Calculated properties

| crystal | symmetry | system | experiment | functional | remark | ω$_{max}$(Γ) [cm^-1] |
|---|---|---|---|---|---|---|
| cubic Zr$_{6}$AuAg | Pm-3, no. 200 | - | - | MACE-MPA-0 (machine-learned potential) | without LO-TO splitting | 177 |
| NS | P21/c | at 6 GPa | - | rev-vdW-DF2 | without LO-TO splitting | 922 |
| tetragonal Mg$_{8}$Cu$_{2}$AlZn | P422, no. 89 | -1% uniaxial strain along [001] | - | GGA-PBEsol | without LO-TO splitting | 307 |
| orthorhombic InAl$_{2}$As$_{3}$ | Imm2, no. 44 | -3.6% biaxial strain in the (001) plane | - | PET-MAD-S 1.6 (machine-learned potential) | without LO-TO splitting | 375 |
| monoclinic InAsS | P2$_{1}$/m, no. 11 | +0.8% uniaxial strain along [100] | - | BEEF-vdW | without LO-TO splitting | 277 |
| tetragonal LiZnPSe$_{4}$ | I-4, no. 82 | - | - | GGA-PBEsol | without LO-TO splitting | 428 |
| R-Nb$_{2}$O$_{5}$ | - | - | highest zone-centre phonon 995 cm⁻¹ (N, 298 K) | PET-OMat-S (machine-learned potential) | without LO-TO splitting | 791 |
| tetragonal ZnCdO$_{2}$ | P4/mmm, no. 123 | +3.6% uniaxial strain along [001], other dimensions held | - | GGA-PBEsol | without LO-TO splitting | 400 |
| tetragonal Mg$_{2}$ScSn | P4/mmm, no. 123 | - | - | GGA-PBEsol | without LO-TO splitting | 270 |
| Tl2SrPb2Se4 | C2/m | on the lattice of Cs2SrPb2Se4 | - | SevenNet-l3i5 (machine-learned potential) | without LO-TO splitting | 163 |
| trigonal CaAu$_{2}$Se$_{2}$ | P-3m1, no. 164 | - | - | r²SCAN | without LO-TO splitting | 174 |
| monoclinic Y$_{2}$Ge$_{2}$O$_{7}$ | C2/m, no. 12 | +2% biaxial strain in the (001) plane | - | r²SCAN | without LO-TO splitting | 941 |
| pyrochlore Lu$_{2}$Ti$_{2}$O$_{7}$ | - | +0.5% uniaxial strain along [001] | - | r²SCAN | without LO-TO splitting | 801 |
| wurtzite MgTe | P63mc | +1.5% biaxial strain in the (0001) plane | - | PET-OMAD-S+D3(BJ) (machine-learned potential) | without LO-TO splitting | 261 |
| tetragonal LiSr$_{2}$AgO$_{4}$ | P4/mmm, no. 123 | - | - | GGA-PBEsol | without LO-TO splitting | 581 |
| orthorhombic In$_{4}$GaAs$_{5}$ | Imm2, no. 44 | -3% uniaxial strain along [100], other dimensions held | unstrained In0.8Ga0.2As (alloy, F-43m): highest zone-centre phonon 250 cm⁻¹ (far-infrared reflectivity) | r²SCAN | without LO-TO splitting | 254 |
| tetragonal LiAlS$_{2}$ | P-4m2, no. 115 | - | - | GGA-PBEsol | without LO-TO splitting | 488 |
| monoclinic MgGaTlSe$_{2}$Te$_{2}$ | C2, no. 5 | +4.5% shear strain between [001] and [010] | - | HSE06 | without LO-TO splitting | 258 |
| tetragonal SnNb$_{2}$GaSb$_{2}$ | P-4m2, no. 115 | - | - | r²SCAN | without LO-TO splitting | 231 |
| rhombohedral SrSnF$_{6}$ | R-3, no. 148 | - | - | GGA-PBEsol | without LO-TO splitting | 593 |
| cubic MgZnIn | F-43m, no. 216 | - | - | PET-OMat-S (machine-learned potential) | without LO-TO splitting | 193 |
| TlNaCdO2 | C2/m | - | - | r²SCAN | without LO-TO splitting | 511 |
| rhombohedral SnBiTe$_{3}$ | R-3, no. 148 | - | - | HSE06+D3(BJ) | without LO-TO splitting | 220 |
| rhombohedral Al$_{7}$P$_{3}$As$_{3}$Sb | R3m, no. 160 | - | - | PET-MAD-S 1.6 (machine-learned potential) | without LO-TO splitting | 459 |
| trigonal In$_{2}$Ga$_{2}$PAs$_{3}$ | P3m1, no. 156 | at 4 GPa | - | HSE06 | without LO-TO splitting | 353 |
| orthorhombic HfSnS$_{4}$ | Cmmm, no. 65 | - | - | MACE-MPA-0 (machine-learned potential) | without LO-TO splitting | 362 |
| hexagonal Hf$_{6}$NiGe$_{2}$ | P-62m, no. 189 | -0.5% uniaxial strain along [0001] | - | PET-OMAD-S (machine-learned potential) | without LO-TO splitting | 226 |
| cubic Nb$_{2}$MoAu | Fm-3m, no. 225 | - | - | BEEF-vdW | without LO-TO splitting | 195 |
| cubic Tl$_{2}$CdZnF$_{6}$ | Fm-3m, no. 225 | - | - | PET-MAD-S 1.6 (machine-learned potential) | without LO-TO splitting | 500 |
| tetragonal TaNiAl$_{2}$ | P4/mmm, no. 123 | - | - | GGA-PBEsol | without LO-TO splitting | 354 |
| HfZrSnTe6 | P3m1 | - | - | r2SCAN+rVV10 | without LO-TO splitting | 216 |
| orthorhombic BaSrCdP$_{2}$ | Cmc2$_{1}$, no. 36 | on the lattice of BaSrZnP2 | - | GGA-PBEsol | without LO-TO splitting | 290 |